Y3ZnAl3Si2 [P-62m]
functional: PET-OMat-S (machine-learned potential)
heat of formation: -0.62 eV atom⁻¹

BaSrScNbO6 [Cm], ε_biax = -0.5% in the (001) plane
functional: G0W0+BSE
binding energy Eb of the lowest-energy direct exciton: 0.559 eV
refractive index at 589 nm including excitonic effects: 2.226

Sn3MgSe2Te2 [R3m]
functional: PET-OMat-S (machine-learned potential)
heat of formation: -0.51 eV atom⁻¹

MnTiF6 (manganese hexafluorotitanate) [R-3]
functional: r²SCAN
calculated density: 3.262 g/cm3
mean nearest-neighbour distance: 1.902 Å
lattice constant a: 5.260 Å
lattice parameter c: 13.82 Å
⟨dNN⟩ (Ti site, 6-fold coordination): 1.876 Å
measured: MnTiF6 (VF3 type, R-3c): density = 3.09 g/cm³ (powder, X-ray density)

NbMoAgAl5 [Pmm2]
functional: TPSS
calculated energy gap: 0.00 eV

NiCuIn [Amm2]
functional: SevenNet-l3i5 (machine-learned potential)
remark: without LO-TO splitting
maximum zone-center phonon frequency (no LO-TO splitting): 276 cm-1

HfZr4Cu [P4/mmm]
functional: GGA-PBEsol
electron-phonon resistivity at 300 K: 73.7 uOhm cm

Mg2SnGeP4 [I-4]
functional: GGA-PBEsol
bulk modulus B: 65 GPa

Al2S2Te [I4_1md]
functional: GGA-PBEsol
directionally averaged hole effective mass (harmonic mean): 1.725 m0
G_Hill: 20.11 GPa
VRH Young's modulus: 48.68 GPa
elastic tensor component C11: 60.58 GPa
elastic tensor component C12: 9.23 GPa

InGaAl3N5 [Imm2]
functional: DFT-LDA
heat of formation: -1.22 eV atom⁻¹

Cu2TiBr6 [R-3]
functional: HSE
remark: doubtful
CBM effective mass: 2.09 m0

CoNi2Cu [R-3m]
functional: r²SCAN
total magnetic moment per atom: 0.80 μB/atom

Ga2Al3P3As2 [R3m], ε_biax = -0.5% in the (0001) plane
functional: HSEsol
calculated direct band gap: 2.216 eV

Hf2Co [P-3m1]
functional: HSE
remark: doubtful
atomic volume: 17.8 Å³/atom

WC-type molybdenum phosphide, ε_biax = +1.5% in the (11-20) plane
functional: r²SCAN
atomic volume: 14.7 Å³/atom
measured: unstrained MoP (P-6m2): volume = 14.35 Å³/atom (diffraction)

YSi2 (yttrium disilicide) [P6/mmm], under uniaxial strain of +1.2% in the [1-100] direction
functional: r²SCAN
density of states within about 0.2 eV of the Fermi energy: 0.536 states/eV per atom
average electron speed at the Fermi level: 7.307 10⁵ m/s
stress along the uniaxial loading direction (positive for tension): -2.195 GPa

CaCu3 [R-3m]
functional: PET-OMat-S (machine-learned potential)
elastic tensor component C44: 15.82 GPa
Poisson's ratio (Hill): 0.310
polycrystalline P-wave velocity: 4.187 km s⁻¹
polycrystalline shear wave velocity: 2.198 km s⁻¹
Debye characteristic temperature from elastic data: 278.1 K

Zr2Si [I4/mcm]
functional: DFT-LDA
density of states within about 0.2 eV of the Fermi energy: 0.545 states/eV per atom

MgScZr [P4/nmm]
functional: DFT-LDA
density of states within about 0.2 eV of the Fermi energy: 0.935 states/eV per atom

Sr4SnSe5 [R-3m]
functional: r²SCAN
lowest q = 0 optical phonon frequency ν_opt (minus sign if imaginary): 25.46 cm-1

ordered TaMo0.5W1.5 [Cmmm]
functional: GGA-PBEsol
density of states within about 0.2 eV of the Fermi energy: 0.493 states/eV per atom
G_Hill: 110.2 GPa
VRH Young's modulus: 291.9 GPa
unscreened plasma energy averaged over polarisation directions: 7.064 eV
orientation-averaged ρλ product: 8.528 10⁻¹⁶ Ω m²
Poisson's ratio (Hill): 0.324

In2CuGa3O6 [C2/m], ε_biax = -1.5% in the (001) plane
functional: GGA-PBEsol
atomic volume: 11.8 Å³/atom

Co2N (dicobalt nitride) [Pnnm]
functional: PET-OMAD-S (machine-learned potential)
atomic volume: 8.8 Å³/atom
measured: volume = 9.52 Å³/atom (diffraction)

TiSiO4 (titanium orthosilicate) [Cmmm]
functional: PBE0
calculated direct band gap: 3.430 eV

Ga5AlN2As4 [P3m1]
functional: PET-OMat-S (machine-learned potential)
remark: without LO-TO splitting
maximum zone-center phonon frequency (no LO-TO splitting): 580 cm-1

ZnGa2SeSTe2 [P1], ε_biax = -1% in the (100) plane
functional: DFT-LDA
energy relative to the unstrained structure: 1.285 meV/atom
mean biaxial stress (tension positive): -0.829 GPa

Al4As3Bi [P-43m], same cell size and shape as Ga4As3Bi
functional: evGW@r²SCAN
calculated direct band gap: 1.276 eV

β-strontium cyanamide, P = 8 GPa
functional: TPSS
atomic volume: 15.7 Å³/atom
measured: SrCN2 (R-3m) at ambient pressure: volume = 17.12 Å³/atom (293 K, diffraction)

Sc2GeSe [R-3m]
functional: DFT-LDA
atomic volume: 19.4 Å³/atom

Nb2WTiSi4 [Pmm2]
functional: r²SCAN+SOC
calculated energy gap: 0.00 eV

ordered Mg0.5Zn0.5Se [P-4m2]
functional: GLLB-SC
calculated energy gap: 3.31 eV

Li2HfO3 (lithium hafnate) [C2/m]
functional: r²SCAN
Hf–neighbour distance averaged over the 6 closest atoms: 2.082 Å